When C1 Ge3 Sn4 (Amm2) is calculated with PET-OMAD-S (machine-learned potential), the lowest ω_opt(Γ) (< 0 if imaginary) is 13.92 1/cm.
When Ge2 Pb1 Si2 (Imm2) is calculated with DFT (LDA) (remark: doubtful: it includes the strain energy of another functional's geometry), the formation energy is 0.2 eV per atom.
When Cd1 Mg5 Sn2 Zn4 (I4/mmm) is calculated with DFT (r2SCAN), the density of electronic states g(E) within roughly 0.4 eV on either side of the Fermi level is 0.321 states/eV per atom.
We ran DFT (PBEsol) on Ca1 S1 Se1 Sn1 (Pmm2) and found that its B_0 is 50 GPa.
When B4 Cr1 (Immm) is calculated with DFT (r2SCAN), the unit-cell edge length a is 2.849 Å, the lattice parameter b is 4.732 Å, the unit-cell edge length c is 5.461 Å, the calculated density is 4.297 g/cc, the average nearest-neighbor distance is 1.796 Å and the shortest B nearest-neighbour distance is 1.724 Å. In the lab, B4 Cr1 (Immm) shows a = 2.872, b = 4.748, c = 5.486 Å (293 K, diffraction, on the paper's own axes). In the lab, B4 Cr1 (orthorhombic, Pnnm) shows a density of 4.25 g/cm³.
We ran BEEF-vdW on As1 Ga3 N1 P1 (Cm) and found that its density of electronic states g(E) within roughly 0.4 eV on either side of the Fermi level is 0.033 states/eV per atom.
We ran SCAN on TiAg3S4 (P-43m) (on the lattice of TiAg3Se4) and found that its density of electronic states g(E) within roughly 0.2 eV on either side of the Fermi level is 0.609 states/eV per atom.
When Ba1 Pt1 Zn2 (R-3m) is calculated with DFT (r2SCAN), the formation energy is -0.6 eV per atom.
We ran hybrid DFT (HSE06) on Ag1 Ba1 Cd2 Si1 (I4mm) and found that its formation energy is -0.3 eV per atom.
We ran M06-SX on Cu2 Hf1 S3 (P21/m) and found that its computed E_g^dir is 1.744 eV.
We ran optPBE-vdW on Zr6In3CAs2 (Cm) and found that its density of electronic states g(E) within roughly 0.4 eV on either side of the Fermi level is 0.536 states/eV per atom and its mixing energy relative to Zr2InAs and Zr2InC in the R3m structure is 38.56 meV/atom.
When AgCu8 (I4/mmm) (+2.4% biaxial strain in the (001) plane) is calculated with EAM (force field) (remark: without LO-TO splitting), the highest optical phonon frequency at Γ is 255 1/cm.